Task: estimate the PET-OMat-S (machine-learned potential) result for AsIn<sub>3</sub>P<sub>2</sub> in Imm2, #44 (+3% uniaxial strain parallel to [100]).
Answer: volume 28 Å³/atom

Q: What does PET-OMAD-S (machine-learned potential) give for ordered PbZr<sub>0.5</sub>Hf<sub>0.5</sub>O<sub>3</sub> in R3m, #160?
A: The volume is 14 Å³/atom.

Q: What does PBE give for Al<sub>2</sub>As<sub>3</sub>In in Cmc2<sub>1</sub>, #36?
A: The volume is 25 Å³/atom.

Q: What does GFN1-xTB (tight binding) give for zinc-blende AlP in F-43m?
A: The volume is 21 Å³/atom.

Task: estimate the PW91 result for epsilon-H<sub>2</sub>Zr in I4/mmm, #139 (P = 4 GPa).
Answer: volume 9 Å³/atom
In experiments on H2Zr (I4/mmm) at ambient pressure, the volume is 9.09 Å³/atom (diffraction).

Q: What does SevenNet-l3i5 (machine-learned potential) give for Au<sub>10</sub>CdSn in C2, #5 ((001)-plane biaxial strain: +0.75%)?
A: The volume is 19 Å³/atom.

Task: estimate the PBEsol result for BaO<sub>9</sub>Sn<sub>3</sub>Sr<sub>2</sub> in P4/mmm, #123 ((001)-plane biaxial strain: +3%).
Answer: volume 14 Å³/atom

Q: What does PET-OMAD-S+D3(BJ) (machine-learned potential) give for BeCl<sub>2</sub> in Fm-3m, #225?
A: The volume is 17 Å³/atom.
As measured, BeCl2 (Ibam) has a volume of 22.58 Å³/atom (diffraction).

Q: What does r²SCAN give for In4PAs2Sb in P3m1?
A: The volume is 29 Å³/atom.

Q: What does RPBE+D3 give for GaLuO<sub>3</sub> in P3m1, #156 ((0001)-plane biaxial strain: -2.4%)?
A: The volume is 13 Å³/atom.

Q: What does r²SCAN give for simple cubic Bi in Pm-3m?
A: The volume is 35 Å³/atom.
In experiments on Bi (R-3m), the volume is 35.07 Å³/atom (78 K, diffraction).

Q: What does GFN1-xTB (tight binding) give for HfSi2N4 in P21/m?
A: The volume is 13 Å³/atom.

Task: estimate the PET-OMAD-S+D3(BJ) (machine-learned potential) result for B<sub>6</sub>Ba in Pm-3m, #221 ((110)-plane biaxial strain: -2.4%).
Answer: volume 10 Å³/atom
Experiment gives unstrained B6Ba (Pm-3m) a volume of 11.11 Å³/atom (diffraction).

Task: estimate the r²SCAN result for MoO<sub>6</sub>Re in P4/mmm, #123 (-1% uniaxial strain parallel to [100]).
Answer: volume 13 Å³/atom

Q: What does PBEsol give for ordered WTaGe<sub>1.5</sub>Si<sub>2.5</sub> in Pm, #6?
A: The volume is 14 Å³/atom.

Task: estimate the PBE result for Hf<sub>2</sub>V in P-3m1, #164.
Answer: volume 20 Å³/atom

Task: estimate the PBEsol result for Ge<sub>2</sub>Sn in P3m1, #156.
Answer: volume 27 Å³/atom

Task: estimate the PET-OMat-S (machine-learned potential) result for Ti3Cr3Al2C4 in P3m1.
Answer: volume 12 Å³/atom

Task: estimate the PBE result for strontiofluorite (F<sub>2</sub>Sr).
Answer: volume 17 Å³/atom
Measurements on F2Sr (Fm-3m) find a volume of 16.26 Å³/atom (diffraction).

Q: What does PBE give for α-Fe?
A: The volume is 11 Å³/atom.
Measurements on it find a volume of 11.78 Å³/atom (diffraction).

Q: What does PBE give for ordered Hf<sub>0.75</sub>Zr<sub>0.25</sub>O<sub>2</sub> in P-4m2, #115?
A: The volume is 11 Å³/atom.

Q: What does PBEsol give for Cd5S3Se2 in R3m?
A: The volume is 26 Å³/atom.

Task: estimate the r²SCAN result for Cu3TeS3Cl in R3m.
Answer: volume 20 Å³/atom
In experiments on it, the volume is 20.34 Å³/atom (293 K, diffraction).

Task: estimate the PBEsol result for thortveitite-type Ge<sub>2</sub>In<sub>2</sub>O<sub>7</sub> in C2/m, #12 (P = 3 GPa).
Answer: volume 13 Å³/atom
When Ge2In2O7 (C2/m) at ambient pressure is measured, the volume is 12.73 Å³/atom (300 K, diffraction).